GLLB-SC gives rhombohedral BaO₃Ti ((0001) in-plane biaxial strain of +3%) a computed band gap of 4.76 eV. In experiments on BaO3Ti (P4mm), the band gap is 3.3 eV (n-type).
PBE+D3(BJ) gives ordered Mg₀.₇₅Hg₀.₂₅O (No. 65) a shear modulus (Hill average) of 75.46 GPa and a Young's modulus (Hill average) of 193.0 GPa.
HSE06@PBE predicts that ordered Mg₀.₂₅Zn₀.₇₅S (No. 6) has a computed band gap of 3.59 eV. Experimentally, Mg0.25Zn0.75S (alloy, P63mc) has a band gap of 3.95 eV (film, 300 K, optical transmission).
PW91 predicts that C₃GeSi₃Sn (No. 6) (+0.75% [001] uniaxial strain) has a computed band gap of 0.00 eV.
HSE06 gives Y2Cl3Br3 (Pm) a computed band gap of 4.53 eV.
LDA predicts that Fe₇NiPt₈ (No. 65) ((001) in-plane biaxial strain of -3%) has a density of states within about 0.4 eV of the Fermi level of 1.066 states/eV per atom, a spin polarisation near the Fermi level of -19.74 % and a largest spin moment on one atom of 2.729 μB.
LDA+U gives O₆SnSr₂Ti (No. 87) (at the lattice parameters of Sr₂ZrSnO₆) a mean electron mass of 0.50 electron masses.
r2SCAN predicts that HfN₃TaZr (No. 156) has a volume of 11.4 Å³ per atom.
PBEsol gives C₂InMn₆Zn (No. 123) a computed band gap of 0.00 eV.
PBEsol predicts that AsClMg₂ (No. 156) ((0001) in-plane biaxial strain of +1.2%) has a lattice constant a of 4.080 Å, a lattice constant c of 6.454 Å, a density of 2.837 g/cm³, a mean distance to the nearest neighbour of 2.539 Å, a shortest distance from As to its first shell of neighbours of 2.602 Å and a longest distance from As to its first shell of neighbours of 2.693 Å.
PBE+D3(BJ) predicts that WMoTe4 (Cm) has a computed band gap of 0.71 eV.
r2SCAN gives GeIrNi (No. 31) a density of states within about 0.4 eV of the Fermi level of 0.543 states/eV per atom.
PBE predicts that B₄MnV (No. 47) (+2.4% (100) biaxial strain, out-of-plane dimension fixed) has a density of states within about 0.2 eV of the Fermi level of 0.469 states/eV per atom, a spin polarisation near the Fermi level of 11.19 %, a largest spin moment on one atom of 1.864 μB, an energy relative to the unstrained cell of 16.68 meV/atom and a mean in-plane stress, positive in tension of 13.85 GPa.
GFN1-xTB (tight binding) gives Al₂As₃In (No. 156) (+1.6% [0001] uniaxial strain) an energy relative to the unstrained cell of 1.213 meV/atom and a uniaxial stress, positive in tension of 1.008 GPa.
PBE predicts that AgBiBr₅Cs₂I (No. 107) (at 6 gigapascals) has a hole mass (harmonic mean over directions) of 0.275 m_e.
PBEsol predicts that Cd₂O₃Zn (No. 71) has a computed band gap of 0.00 eV.